Relaxed structures from a DFT study of Ti on Bi's site in Bi2Te3 (R-3m)

They can include metastable forms and reference structures, such as a clean host or a free molecule. Learned potentials proposed many of the starting structures, and made any amorphous part.

A periodic cell (Bi19Te30Ti, charge +1), relaxed in r2SCAN+rVV10:
50
Lattice="-10.9873 3.8061 0 -2.1975 6.3435 -10.4599 -2.1975 -8.8809 -10.4599" pbc="T T T"
Te -4.41 -2.516 -20.901
Bi -13.174 0.009 -18.855
Bi -8.764 -0.029 -18.908
Te -13.192 2.543 -17.158
Te -10.97 -1.256 -17.122
Te -6.608 -1.302 -17.118
Te -8.77 -2.496 -14.263
Te -4.353 -2.474 -14.29
Te -13.172 -2.5 -14.245
Te -10.938 1.298 -14.214
Te -6.575 1.323 -14.243
Te -13.178 5.12 -14.231
Te -8.798 5.084 -14.217
Bi -6.578 -3.801 -12.566
Bi -10.976 -3.799 -12.49
Bi -13.187 -0.004 -12.544
Bi -8.807 0.016 -12.52
Bi -4.404 0.031 -12.503
Bi -6.586 3.808 -12.471
Bi -10.971 3.866 -12.492
Bi -13.179 7.623 -12.48
Te -8.775 -5.07 -10.482
Te -10.987 -1.266 -10.466
Te -4.401 -4.896 -10.377
Te -6.409 -1.388 -10.358
Te -8.786 2.544 -10.412
Te -4.395 2.529 -10.432
Te -10.997 6.334 -10.423
Te -6.599 6.344 -10.422
Te -2.39 -1.338 -10.28
Ti -4.402 -2.542 -8.606
Bi -2.221 -6.359 -8.452
Bi -8.775 -2.514 -8.444
Bi -6.604 1.227 -8.387
Bi -2.216 1.24 -8.351
Bi -11.025 1.286 -8.401
Bi -4.393 5.045 -8.365
Bi -8.787 5.059 -8.36
Te -6.35 -3.684 -6.966
Te -2.477 -3.683 -6.928
Te -4.42 -0.31 -6.846
Te -8.841 -0.043 -6.658
Te -6.6 3.726 -6.634
Te -11.007 3.763 -6.617
Te -2.195 3.776 -6.634
Te -2.192 -1.238 -3.789
Te -4.383 2.54 -3.825
Te -8.774 2.564 -3.776
Bi -2.205 1.263 -2.071
Bi -6.592 1.298 -2.021

A periodic cell (Bi19Te30Ti, charge -1, atomic moments summing to 1.6 μB), relaxed in r2SCAN+rVV10 with forces of up to 0.16 eV/Å left:
50
Lattice="-10.9873 3.8061 0 -2.1975 6.3435 -10.4599 -2.1975 -8.8809 -10.4599" pbc="T T T"
Bi -13.186 0.005 -18.856
Bi -8.769 0.013 -18.887
Te -10.988 -1.272 -17.125
Te -6.604 -1.294 -17.134
Te -13.183 2.53 -17.134
Te -13.169 -2.496 -14.258
Te -8.772 -2.483 -14.26
Te -4.357 -2.492 -14.277
Te -6.574 1.323 -14.262
Te -10.941 1.301 -14.213
Te -13.165 5.119 -14.238
Te -8.8 5.091 -14.23
Bi -10.984 -3.779 -12.502
Bi -6.57 -3.797 -12.529
Bi -13.167 0.004 -12.507
Bi -8.774 0.02 -12.514
Bi -4.393 0.017 -12.513
Bi -10.997 3.843 -12.472
Bi -6.62 3.813 -12.472
Bi -13.198 7.644 -12.494
Te -8.793 -5.07 -10.475
Te -10.981 -1.257 -10.478
Te -6.593 6.334 -10.455
Te -4.411 -4.951 -10.404
Te -6.46 -1.346 -10.402
Te -2.303 -1.305 -10.356
Te -4.403 2.526 -10.447
Te -8.787 2.55 -10.432
Te -10.999 6.351 -10.434
Ti -4.398 -2.558 -8.578
Bi -2.193 -6.313 -8.407
Bi -8.736 -2.542 -8.412
Bi -6.586 1.208 -8.378
Bi -2.244 1.219 -8.371
Bi -11.037 1.259 -8.381
Bi -4.395 5.049 -8.396
Bi -8.793 5.059 -8.388
Te -6.4 -3.747 -6.887
Te -2.42 -3.714 -6.865
Te -4.412 -0.262 -6.809
Te -2.218 3.768 -6.65
Te -8.824 -0.055 -6.644
Te -6.6 3.748 -6.647
Te -11.016 3.765 -6.634
Te -2.206 -1.228 -3.796
Te -4.388 2.546 -3.818
Te -8.769 2.576 -3.784
Bi -2.209 1.281 -2.063
Bi -6.599 1.282 -2.024
Te -0.011 0.007 -0.006

A periodic cell (Bi19Te30Ti, charge -3), relaxed in r2SCAN+rVV10 with forces of up to 0.11 eV/Å left:
50
Lattice="-10.9873 3.8061 0 -2.1975 6.3435 -10.4599 -2.1975 -8.8809 -10.4599" pbc="T T T"
Bi -13.179 0.027 -18.88
Bi -8.737 0.013 -18.922
Te -10.949 -1.222 -17.162
Te -13.178 2.55 -17.156
Te -6.6 -1.286 -17.133
Te -13.087 -2.39 -14.268
Te -8.764 -2.425 -14.281
Te -4.368 -2.434 -14.278
Te -10.875 1.343 -14.238
Te -6.524 1.345 -14.229
Te -8.862 5.039 -14.151
Te -13.159 5.168 -14.217
Bi -6.598 -3.846 -12.553
Bi -10.978 -3.748 -12.517
Bi -8.743 0.021 -12.539
Bi -4.367 0.025 -12.496
Bi -13.153 0.072 -12.539
Bi -13.217 7.651 -12.479
Bi -11.03 3.763 -12.428
Bi -6.627 3.803 -12.394
Te -8.781 -5.072 -10.486
Te -13.17 -5.039 -10.468
Te -10.981 -1.214 -10.477
Te -6.566 6.355 -10.483
Te -4.38 -4.883 -10.441
Te -6.431 -1.355 -10.395
Te -8.797 2.545 -10.382
Te -4.39 2.546 -10.419
Te -11.075 6.337 -10.365
Te -2.394 -1.279 -10.245
Ti -4.381 -2.604 -8.558
Bi -8.761 -2.512 -8.462
Bi -2.172 -6.281 -8.403
Bi -11.043 1.323 -8.379
Bi -8.772 5.105 -8.401
Bi -4.377 5.053 -8.383
Bi -6.562 1.212 -8.331
Bi -2.245 1.268 -8.264
Te -6.371 -3.718 -6.963
Te -2.476 -3.686 -6.856
Te -4.478 -0.527 -6.829
Te -8.831 -0.04 -6.669
Te -6.596 3.745 -6.642
Te -10.994 3.799 -6.611
Te -2.23 3.769 -6.595
Te -2.233 -1.161 -3.769
Te -4.399 2.506 -3.796
Te -8.788 2.603 -3.785
Bi -2.218 1.291 -2.06
Bi -6.696 1.233 -1.978

A periodic cell (Bi19Te30Ti, charge -3, atomic moments summing to 1.6 μB), relaxed in r2SCAN+rVV10 with forces of up to 0.12 eV/Å left:
50
Lattice="-10.9873 3.8061 0 -2.1975 6.3435 -10.4599 -2.1975 -8.8809 -10.4599" pbc="T T T"
Bi -13.17 0.03 -18.889
Bi -8.738 0.019 -18.916
Te -10.955 -1.236 -17.159
Te -6.607 -1.303 -17.144
Te -13.173 2.533 -17.144
Te -8.757 -2.459 -14.279
Te -4.355 -2.486 -14.28
Te -13.126 -2.422 -14.28
Te -6.552 1.339 -14.265
Te -10.879 1.318 -14.235
Te -8.854 5.046 -14.172
Te -13.123 5.136 -14.22
Bi -6.59 -3.847 -12.542
Bi -10.985 -3.746 -12.524
Bi -13.153 0.032 -12.529
Bi -8.741 0.02 -12.525
Bi -4.373 0.013 -12.543
Bi -13.205 7.66 -12.504
Bi -11.019 3.775 -12.42
Bi -6.637 3.79 -12.43
Te -13.183 -5.059 -10.482
Te -8.792 -5.071 -10.489
Te -4.37 -4.923 -10.452
Te -10.98 -1.231 -10.486
Te -6.566 6.334 -10.487
Te -6.451 -1.344 -10.426
Te -8.796 2.541 -10.409
Te -4.394 2.529 -10.446
Te -11.065 6.334 -10.382
Te -2.368 -1.286 -10.293
Ti -4.398 -2.59 -8.544
Bi -2.171 -6.316 -8.395
Bi -8.741 -2.524 -8.45
Bi -6.581 1.188 -8.353
Bi -11.054 1.287 -8.364
Bi -4.381 5.032 -8.403
Bi -8.772 5.087 -8.403
Bi -2.249 1.251 -8.294
Te -6.404 -3.74 -6.944
Te -2.448 -3.726 -6.87
Te -4.483 -0.408 -6.81
Te -8.829 -0.053 -6.661
Te -6.598 3.745 -6.649
Te -11.006 3.789 -6.628
Te -2.227 3.765 -6.618
Te -2.218 -1.202 -3.795
Te -4.41 2.506 -3.799
Te -8.758 2.599 -3.788
Bi -2.222 1.268 -2.059
Bi -6.672 1.224 -1.98

A periodic cell (Bi19Te30Ti, charge -2, atomic moments summing to 2.3 μB), relaxed in r2SCAN+rVV10:
50
Lattice="-10.9873 3.8061 0 -2.1975 6.3435 -10.4599 -2.1975 -8.8809 -10.4599" pbc="T T T"
Bi -13.181 0.003 -18.869
Bi -8.766 0.011 -18.882
Te -10.986 -1.272 -17.13
Te -6.602 -1.295 -17.133
Te -13.181 2.523 -17.137
Te -13.16 -2.482 -14.255
Te -8.77 -2.462 -14.263
Te -4.36 -2.487 -14.274
Te -6.566 1.336 -14.264
Te -10.935 1.293 -14.214
Te -13.155 5.129 -14.229
Te -8.823 5.074 -14.228
Bi -10.98 -3.773 -12.505
Bi -6.573 -3.81 -12.535
Bi -13.166 0.015 -12.5
Bi -8.764 0.026 -12.515
Bi -4.386 0.02 -12.519
Bi -10.999 3.811 -12.467
Bi -6.631 3.814 -12.458
Bi -13.205 7.652 -12.493
Te -13.183 -5.066 -10.472
Te -8.786 -5.079 -10.484
Te -10.981 -1.25 -10.483
Te -6.591 6.334 -10.464
Te -4.406 -4.936 -10.407
Te -6.454 -1.352 -10.408
Te -4.401 2.532 -10.446
Te -8.79 2.552 -10.427
Te -11.008 6.353 -10.436
Te -2.321 -1.29 -10.349
Ti -4.393 -2.576 -8.542
Bi -2.178 -6.311 -8.388
Bi -8.743 -2.541 -8.42
Bi -6.579 1.205 -8.358
Bi -11.042 1.269 -8.383
Bi -4.39 5.048 -8.403
Bi -8.792 5.067 -8.396
Bi -2.24 1.232 -8.348
Te -6.401 -3.735 -6.917
Te -2.431 -3.705 -6.869
Te -4.421 -0.344 -6.835
Te -8.826 -0.053 -6.654
Te -6.599 3.747 -6.65
Te -11.014 3.766 -6.632
Te -2.219 3.768 -6.643
Te -2.218 -1.209 -3.787
Te -4.38 2.53 -3.817
Te -8.767 2.588 -3.792
Bi -2.215 1.285 -2.053
Bi -6.622 1.261 -2.026

A periodic cell (Bi19Te30Ti, atomic moments summing to 0.9 μB), relaxed in r2SCAN+rVV10:
50
Lattice="-10.9873 3.8061 0 -2.1975 6.3435 -10.4599 -2.1975 -8.8809 -10.4599" pbc="T T T"
Bi -13.182 0.008 -18.852
Bi -8.771 0.012 -18.888
Te -10.981 -1.267 -17.125
Te -6.609 -1.291 -17.125
Te -13.195 2.533 -17.141
Te -13.173 -2.499 -14.252
Te -8.774 -2.491 -14.269
Te -4.361 -2.472 -14.284
Te -6.577 1.331 -14.253
Te -10.945 1.308 -14.222
Te -13.167 5.117 -14.228
Te -8.798 5.087 -14.216
Bi -6.58 -3.789 -12.558
Bi -10.982 -3.79 -12.496
Bi -13.17 0.003 -12.534
Bi -8.793 0.028 -12.529
Bi -4.4 0.024 -12.496
Bi -6.602 3.811 -12.463
Bi -10.982 3.859 -12.478
Bi -13.184 7.63 -12.48
Te -2.21 -8.866 -10.452
Te -8.788 -5.068 -10.479
Te -10.989 -1.257 -10.484
Te -4.408 -4.923 -10.398
Te -6.445 -1.367 -10.382
Te -8.779 2.542 -10.426
Te -4.398 2.527 -10.431
Te -10.992 6.341 -10.428
Te -6.593 6.346 -10.438
Te -2.336 -1.316 -10.326
Ti -4.395 -2.552 -8.62
Bi -2.207 -6.331 -8.436
Bi -8.756 -2.538 -8.42
Bi -6.604 1.209 -8.385
Bi -2.225 1.218 -8.362
Bi -11.03 1.265 -8.392
Bi -8.784 5.054 -8.374
Bi -4.394 5.051 -8.372
Te -6.388 -3.707 -6.911
Te -2.437 -3.707 -6.899
Te -4.422 -0.288 -6.831
Te -8.831 -0.058 -6.64
Te -6.601 3.732 -6.638
Te -11.002 3.76 -6.626
Te -2.206 3.769 -6.64
Te -2.191 -1.24 -3.789
Te -4.383 2.542 -3.823
Te -8.773 2.566 -3.778
Bi -2.206 1.263 -2.067
Bi -6.591 1.293 -2.021

A periodic cell (Bi37Te57Ti, charge +1), relaxed in r2SCAN+rVV10:
95
Lattice="-4.3949 10.1496 -10.4599 -15.3822 3.8061 0 -4.3949 12.687 10.4599" pbc="T T T"
Bi -17.597 12.677 -8.431
Bi -13.21 12.676 -8.441
Bi -8.808 12.67 -8.435
Te -13.167 15.22 -6.761
Te -4.397 7.603 -6.733
Te -15.381 11.404 -6.742
Te -10.996 11.408 -6.74
Te -6.596 11.409 -6.735
Te -17.578 15.222 -6.742
Te -8.787 15.207 -6.741
Te -13.175 17.761 -3.767
Te -10.983 6.356 -3.726
Te -6.588 6.36 -3.726
Te -17.575 10.16 -3.735
Te -13.168 10.154 -3.723
Te -8.78 10.159 -3.724
Te -4.394 10.165 -3.748
Te -15.366 13.959 -3.723
Te -10.956 13.956 -3.697
Te -6.585 13.971 -3.724
Te -17.579 17.773 -3.722
Te -8.785 17.774 -3.722
Bi -6.58 8.888 -2.053
Bi -17.558 12.689 -2.064
Bi -19.766 16.514 -2.051
Bi -13.175 5.082 -2.043
Bi -8.783 5.086 -2.021
Bi -4.381 5.079 -2.035
Bi -15.359 8.883 -2.036
Bi -10.966 8.879 -2.016
Bi -13.172 12.67 -2.001
Bi -8.786 12.707 -2.041
Bi -15.366 16.506 -2.03
Bi -10.958 16.525 -2.007
Bi -6.572 16.512 -2.011
Bi -17.58 20.322 -2.018
Bi -13.166 20.316 -2.029
Bi -8.767 20.316 -2.029
Te -0.005 0.007 0.001
Te -10.987 3.812 -0.003
Te -6.586 3.832 0.006
Te -2.199 3.828 0.005
Te -13.185 7.61 -0.01
Te -8.778 7.618 -0.001
Te -15.385 11.414 -0.021
Te -10.961 11.415 0.012
Te -13.19 15.213 0.018
Te -8.785 15.204 0.021
Te -19.783 19.029 -0.003
Te -15.396 19.032 0.011
Te -10.992 19.029 0.009
Te -21.983 22.837 -0.001
Te -17.586 22.835 -0.003
Te -13.194 22.831 0.001
Te -4.402 7.833 0.113
Te -6.412 11.302 0.124
Te -17.739 15.134 0.097
Ti -4.426 10.141 1.8
Bi -15.403 6.336 2.028
Bi -11.004 6.339 2.013
Bi -6.589 6.338 2.016
Bi -17.631 10.147 1.995
Bi -13.217 10.149 2.015
Bi -8.793 10.139 2.031
Bi -11.012 13.945 2.05
Bi -6.61 13.915 2.022
Bi -15.408 13.968 2.006
Bi -17.584 17.744 2.007
Bi -8.808 17.749 2.035
Bi -13.2 17.757 2.039
Bi -19.8 21.546 2.027
Bi -15.401 21.557 2.038
Bi -11.006 21.56 2.032
Te -6.352 9.008 3.526
Te -17.859 12.838 3.451
Te -19.776 16.184 3.468
Te -15.418 8.901 3.697
Te -10.993 8.887 3.706
Te -13.227 12.677 3.723
Te -8.794 12.676 3.736
Te -15.392 16.482 3.723
Te -10.997 16.491 3.739
Te -6.596 16.454 3.718
Te -17.596 20.268 3.721
Te -13.192 20.29 3.732
Te -15.395 11.433 6.741
Te -10.986 11.439 6.741
Te -6.595 11.444 6.73
Te -17.592 15.226 6.721
Te -13.185 15.238 6.74
Te -19.785 19.024 6.719
Te -8.797 15.275 6.761
Bi -15.378 13.973 8.428
Bi -6.565 13.963 8.439
Bi -10.993 13.959 8.45

A periodic cell (Bi37Te57Ti, charge -1, atomic moments summing to 1.6 μB), relaxed in r2SCAN+rVV10:
95
Lattice="-4.3949 10.1496 -10.4599 -15.3822 3.8061 0 -4.3949 12.687 10.4599" pbc="T T T"
Bi -17.593 12.681 -8.434
Bi -13.196 12.687 -8.442
Bi -8.801 12.694 -8.44
Te -13.168 15.225 -6.757
Te -4.397 7.602 -6.737
Te -15.38 11.414 -6.739
Te -10.988 11.421 -6.741
Te -6.596 11.415 -6.739
Te -17.575 15.222 -6.741
Te -8.783 15.23 -6.731
Te -13.195 17.752 -3.752
Te -6.586 6.35 -3.717
Te -10.99 6.358 -3.721
Te -17.587 10.159 -3.718
Te -13.184 10.169 -3.721
Te -8.786 10.171 -3.719
Te -4.386 10.17 -3.733
Te -10.941 13.95 -3.697
Te -15.373 13.977 -3.707
Te -6.593 13.967 -3.713
Te -17.572 17.772 -3.704
Te -8.785 17.775 -3.724
Bi -13.184 5.079 -2.035
Bi -8.776 5.088 -2.023
Bi -4.382 5.117 -1.994
Bi -15.37 8.889 -2.028
Bi -10.97 8.897 -2.021
Bi -6.567 8.905 -2.03
Bi -17.56 12.701 -2.026
Bi -13.152 12.696 -2.005
Bi -8.748 12.684 -1.992
Bi -19.765 16.5 -2.015
Bi -15.389 16.487 -1.985
Bi -10.979 16.497 -2.014
Bi -6.587 16.501 -2.016
Bi -17.575 20.311 -2.018
Bi -13.185 20.288 -2.032
Bi -8.798 20.308 -2.032
Te -0.005 0.004 0.004
Te -10.991 3.806 -0.003
Te -6.596 3.816 -0.002
Te -2.196 3.813 -0.002
Te -13.185 7.611 -0.008
Te -8.782 7.617 -0.006
Te -15.377 11.423 -0.01
Te -10.979 11.416 0
Te -13.17 15.223 0.007
Te -8.791 15.221 0.007
Te -19.78 19.032 0.008
Te -15.387 19.043 0.013
Te -10.991 19.03 0.01
Te -21.979 22.839 0.003
Te -17.585 22.837 0.003
Te -13.192 22.834 0.005
Te -4.399 7.758 0.061
Te -6.474 11.337 0.062
Te -17.686 15.161 0.073
Ti -4.407 10.12 1.89
Bi -15.394 6.346 2.027
Bi -10.987 6.341 2.017
Bi -6.579 6.387 2.047
Bi -13.193 10.147 2.021
Bi -17.605 10.191 2.032
Bi -10.998 13.935 2.034
Bi -6.579 13.896 2.047
Bi -13.216 17.741 2.031
Bi -8.801 17.74 2.03
Bi -19.795 21.548 2.032
Bi -15.407 21.557 2.035
Bi -11.008 21.555 2.026
Bi -8.754 10.129 2.053
Bi -15.433 13.93 2.058
Bi -17.624 17.722 2.057
Te -17.764 12.781 3.545
Te -19.783 16.261 3.542
Te -6.43 8.968 3.594
Te -15.392 8.894 3.711
Te -10.98 8.877 3.708
Te -13.192 12.668 3.729
Te -8.785 12.669 3.742
Te -15.396 16.474 3.742
Te -10.993 16.478 3.726
Te -6.592 16.458 3.727
Te -17.592 20.282 3.736
Te -13.192 20.284 3.729
Te -15.39 11.425 6.742
Te -10.991 11.434 6.743
Te -6.605 11.443 6.738
Te -17.595 15.226 6.73
Te -13.189 15.23 6.742
Te -19.784 19.03 6.73
Te -8.793 15.279 6.766
Bi -15.386 13.962 8.428
Bi -10.98 13.976 8.45
Bi -6.586 13.978 8.448

A periodic cell (Bi37Te57Ti, atomic moments summing to 0.9 μB), relaxed in r2SCAN+rVV10:
95
Lattice="-4.3949 10.1496 -10.4599 -15.3822 3.8061 0 -4.3949 12.687 10.4599" pbc="T T T"
Bi -17.593 12.678 -8.436
Bi -13.196 12.682 -8.442
Bi -8.799 12.684 -8.441
Te -13.16 15.227 -6.765
Te -4.394 7.6 -6.739
Te -15.377 11.412 -6.742
Te -10.985 11.416 -6.741
Te -6.593 11.412 -6.742
Te -17.575 15.223 -6.747
Te -8.782 15.222 -6.742
Te -13.189 17.756 -3.759
Te -10.99 6.353 -3.729
Te -6.587 6.352 -3.725
Te -17.58 10.161 -3.726
Te -13.181 10.165 -3.729
Te -8.784 10.165 -3.724
Te -4.39 10.167 -3.744
Te -15.373 13.967 -3.72
Te -10.949 13.951 -3.697
Te -6.587 13.969 -3.722
Te -17.573 17.771 -3.713
Te -8.783 17.774 -3.722
Bi -17.559 12.693 -2.053
Bi -13.182 5.076 -2.04
Bi -8.783 5.087 -2.026
Bi -4.384 5.101 -2.013
Bi -15.364 8.883 -2.034
Bi -10.974 8.889 -2.028
Bi -6.575 8.894 -2.043
Bi -13.163 12.687 -2.01
Bi -8.764 12.691 -2.015
Bi -19.77 16.511 -2.038
Bi -15.374 16.499 -2.008
Bi -10.968 16.506 -2.014
Bi -6.582 16.508 -2.015
Bi -17.578 20.317 -2.018
Bi -13.174 20.3 -2.025
Bi -8.785 20.311 -2.028
Te -0.004 0.004 0.002
Te -10.988 3.808 -0.005
Te -6.59 3.825 0
Te -2.198 3.814 -0.007
Te -13.184 7.611 -0.011
Te -8.782 7.621 -0.009
Te -15.381 11.418 -0.018
Te -10.97 11.413 -0.001
Te -13.177 15.216 0.008
Te -8.789 15.213 0.007
Te -19.779 19.029 0.002
Te -15.396 19.033 0.015
Te -10.989 19.026 0.01
Te -21.979 22.836 0.002
Te -17.584 22.835 0.006
Te -13.193 22.829 0.004
Te -4.395 7.785 0.077
Te -6.453 11.329 0.075
Te -17.707 15.146 0.081
Ti -4.407 10.135 1.803
Bi -15.397 6.346 2.023
Bi -10.993 6.338 2.011
Bi -6.574 6.367 2.018
Bi -13.199 10.144 2.015
Bi -8.763 10.144 2.031
Bi -17.608 10.174 2.013
Bi -15.424 13.943 2.038
Bi -11.002 13.938 2.037
Bi -6.583 13.903 2.034
Bi -17.617 17.721 2.041
Bi -13.206 17.745 2.032
Bi -8.797 17.737 2.032
Bi -19.794 21.548 2.031
Bi -15.402 21.554 2.039
Bi -11.003 21.555 2.025
Te -17.808 12.803 3.492
Te -19.786 16.211 3.521
Te -6.377 8.998 3.559
Te -15.397 8.897 3.708
Te -10.978 8.883 3.699
Te -13.204 12.67 3.724
Te -8.786 12.673 3.737
Te -15.392 16.477 3.733
Te -10.993 16.479 3.727
Te -6.586 16.455 3.727
Te -17.593 20.272 3.729
Te -13.188 20.283 3.729
Te -15.391 11.43 6.742
Te -10.985 11.433 6.744
Te -6.603 11.438 6.738
Te -17.593 15.223 6.727
Te -13.188 15.232 6.742
Te -19.787 19.024 6.726
Te -8.796 15.275 6.766
Bi -15.383 13.966 8.431
Bi -6.581 13.971 8.447
Bi -10.987 13.965 8.45

A periodic cell (Bi37Te57Ti, charge +1), relaxed in r2SCAN+rVV10:
95
Lattice="-4.3949 10.1496 -10.4599 -15.3822 3.8061 0 -4.3949 12.687 10.4599" pbc="T T T"
Bi -17.584 12.684 -8.413
Bi -13.196 12.689 -8.418
Bi -8.798 12.682 -8.414
Te -4.398 7.61 -6.701
Te -15.384 11.414 -6.702
Te -10.995 11.415 -6.703
Te -6.595 11.42 -6.698
Te -17.577 15.232 -6.703
Te -13.163 15.247 -6.712
Te -8.791 15.23 -6.703
Te -10.984 6.342 -3.765
Te -6.59 6.354 -3.754
Te -13.173 10.147 -3.761
Te -8.78 10.148 -3.756
Te -17.573 10.155 -3.764
Te -4.392 10.152 -3.783
Te -15.368 13.951 -3.759
Te -6.582 13.957 -3.757
Te -17.578 17.76 -3.761
Te -8.798 17.767 -3.765
Te -10.953 13.943 -3.736
Te -13.19 17.75 -3.74
Bi -13.183 5.074 -2.055
Bi -4.39 5.071 -2.052
Bi -15.368 8.873 -2.051
Bi -6.59 8.884 -2.064
Bi -17.571 12.689 -2.073
Bi -8.792 12.696 -2.053
Bi -19.772 16.5 -2.064
Bi -15.368 16.502 -2.053
Bi -8.796 5.077 -2.034
Bi -10.982 8.871 -2.034
Bi -13.182 12.669 -2.019
Bi -10.964 16.511 -2.021
Bi -6.588 16.509 -2.036
Bi -17.592 20.315 -2.041
Bi -13.178 20.321 -2.037
Bi -8.779 20.305 -2.046
Te -0.004 0.006 0.002
Te -10.987 3.81 0.002
Te -6.587 3.83 0.009
Te -2.201 3.824 0.007
Te -13.184 7.611 -0.005
Te -8.781 7.618 -0.002
Te -15.381 11.415 -0.018
Te -10.967 11.414 0.011
Te -13.202 15.218 0.01
Te -8.787 15.206 0.018
Te -19.785 19.03 -0.012
Te -15.402 19.02 0.001
Te -10.992 19.026 0.006
Te -21.983 22.838 -0.002
Te -17.587 22.841 -0.003
Te -13.195 22.836 0.007
Te -4.394 7.828 0.117
Te -6.408 11.312 0.126
Te -17.752 15.126 0.109
Ti -4.412 10.145 1.815
Bi -15.391 6.345 2.045
Bi -10.99 6.349 2.033
Bi -6.576 6.354 2.025
Bi -17.614 10.157 2.021
Bi -13.2 10.155 2.037
Bi -8.776 10.155 2.038
Bi -6.601 13.923 2.031
Bi -15.41 13.972 2.021
Bi -17.582 17.738 2.017
Bi -8.796 17.754 2.046
Bi -19.789 21.551 2.041
Bi -15.394 21.56 2.047
Bi -10.995 21.568 2.048
Bi -11.006 13.954 2.058
Bi -13.189 17.764 2.05
Te -6.339 9.029 3.51
Te -17.85 12.839 3.494
Te -19.779 16.189 3.498
Te -15.41 8.906 3.745
Te -10.974 8.896 3.75
Te -17.596 20.268 3.749
Te -13.228 12.695 3.753
Te -8.796 12.689 3.765
Te -15.396 16.49 3.755
Te -10.996 16.498 3.768
Te -6.592 16.461 3.75
Te -13.193 20.302 3.765
Te -15.401 11.429 6.691
Te -10.988 11.43 6.702
Te -6.595 11.419 6.693
Te -17.592 15.22 6.683
Te -13.185 15.227 6.704
Te -8.792 15.259 6.727
Te -19.782 19.01 6.689
Bi -6.574 13.948 8.425
Bi -15.39 13.965 8.41
Bi -11.003 13.954 8.435

A periodic cell (Bi37Te57Ti, charge -1, atomic moments summing to 1.6 μB), relaxed in r2SCAN+rVV10:
95
Lattice="-4.3949 10.1496 -10.4599 -15.3822 3.8061 0 -4.3949 12.687 10.4599" pbc="T T T"
Bi -17.584 12.687 -8.417
Bi -13.189 12.698 -8.419
Bi -8.796 12.699 -8.423
Te -4.401 7.61 -6.702
Te -15.386 11.423 -6.698
Te -10.991 11.424 -6.706
Te -6.599 11.426 -6.704
Te -17.579 15.232 -6.704
Te -13.172 15.242 -6.703
Te -8.787 15.242 -6.693
Te -10.982 6.346 -3.758
Te -17.579 10.154 -3.752
Te -13.183 10.155 -3.759
Te -8.783 10.159 -3.75
Te -4.386 10.157 -3.757
Te -8.794 17.764 -3.764
Te -6.584 6.344 -3.746
Te -10.948 13.942 -3.735
Te -15.371 13.966 -3.745
Te -6.589 13.953 -3.745
Te -13.201 17.744 -3.735
Te -17.57 17.759 -3.743
Bi -13.187 5.074 -2.051
Bi -8.804 20.298 -2.052
Bi -8.782 5.081 -2.035
Bi -4.387 5.108 -2.012
Bi -15.377 8.88 -2.045
Bi -10.978 8.889 -2.036
Bi -6.576 8.895 -2.029
Bi -17.566 12.698 -2.03
Bi -13.163 12.685 -2.02
Bi -8.759 12.679 -2.011
Bi -19.768 16.492 -2.021
Bi -15.389 16.484 -2.013
Bi -10.981 16.484 -2.02
Bi -6.601 16.498 -2.039
Bi -17.583 20.305 -2.039
Bi -13.195 20.291 -2.041
Te -0.003 0.001 0.002
Te -10.99 3.807 0.002
Te -6.595 3.812 -0.003
Te -2.197 3.807 -0.004
Te -13.184 7.612 -0.004
Te -8.788 7.615 -0.005
Te -15.377 11.418 -0.009
Te -10.982 11.418 -0.002
Te -13.177 15.224 0.002
Te -8.792 15.222 0.005
Te -19.782 19.036 0.003
Te -15.386 19.036 0.002
Te -10.991 19.03 0.008
Te -21.979 22.839 0.003
Te -17.585 22.84 0.005
Te -13.19 22.84 0.008
Te -4.393 7.752 0.063
Te -6.48 11.351 0.064
Te -17.687 15.16 0.065
Ti -4.4 10.138 1.913
Bi -10.98 6.35 2.04
Bi -15.388 6.352 2.041
Bi -13.183 10.15 2.043
Bi -10.992 13.943 2.046
Bi -8.795 17.747 2.042
Bi -13.206 17.751 2.041
Bi -19.789 21.557 2.045
Bi -15.4 21.558 2.042
Bi -10.998 21.563 2.041
Bi -6.573 6.392 2.061
Bi -8.747 10.138 2.069
Bi -17.596 10.192 2.054
Bi -15.428 13.942 2.06
Bi -6.571 13.91 2.061
Bi -17.616 17.723 2.057
Te -6.429 8.977 3.59
Te -17.751 12.786 3.578
Te -19.779 16.287 3.577
Te -15.392 8.897 3.755
Te -10.978 8.885 3.759
Te -13.2 12.685 3.76
Te -8.786 12.679 3.774
Te -15.399 16.484 3.768
Te -10.996 16.487 3.76
Te -6.594 16.473 3.759
Te -17.594 20.285 3.76
Te -13.195 20.298 3.761
Te -15.392 11.42 6.699
Te -10.988 11.425 6.704
Te -6.597 11.417 6.698
Te -17.588 15.219 6.692
Te -13.185 15.221 6.705
Te -8.792 15.263 6.731
Te -19.779 19.02 6.696
Bi -15.391 13.957 8.411
Bi -10.99 13.971 8.438
Bi -6.592 13.964 8.429
